Computed values

| Crystal | Symmetry | Case | Functional | Result | observed |
|---|---|---|---|---|---|
| ordered In0.5Ga0.5F3 | Fm-3m | - | r2SCAN | magnetic moment 0.00 μB per atom | - |
| HgVO3(11-1) surface | P-1 | - | r2SCAN | surface formation energy 0.41 J m⁻² | - |
| K2CdSnTeSeS2 | Cm | - | r2SCANh | magnetic moment 0.00 μB per atom | - |
| Ti2TaW | F-43m | - | r2SCAN | formation energy -0.01 eV/atom | - |
| KCo2Al8Si | Cmmm | (110) surface, no spin | r2SCAN | work function φ 3.41 eV | - |
| ordered In0.2Al0.8N | P2_1 | - | HSE06 | calculated minimum direct band gap 4.20 eV | In0.2Al0.8N (alloy, P63mc): band gap = 4.44 eV (film, in the basal plane, 300 K, spectroscopic ellipsometry) |
| Ag3PSe4 | C2 | - | r2SCAN+rVV10 | shear elastic modulus 10 GPa; E 28 GPa | - |
| TiIrPt6BeSi | I4mm | - | r2SCAN | magnetic moment 0.00 μB per atom | - |
| RuZn5 | Immm | element: Zn | r2SCAN, harmonic | r2SCAN rms vibrational amplitude of Zn per Cartesian direction at 298 K 0.096 Å | - |
| Ba11AlAs9 | Iba2 | - | r2SCAN+rVV10 | calculated energy gap 1.24 eV | - |
| α-gallium fluoride | - | - | r2SCAN | mean atomic volume 11.5 Å^3/atom | volume = 11.77 Å³/atom (293 K, diffraction) |
| delafossite CuInO2 | R-3m | temperature: 300, grain: 50 | HSE06 | lattice thermal conductivity along the c axis at 300 K (BTE, HSE06) 42.06 W/m-K; ratio of polycrystalline to single-crystal lattice thermal conductivity for 50 nm grains at 300 K in HSE06 32 % | - |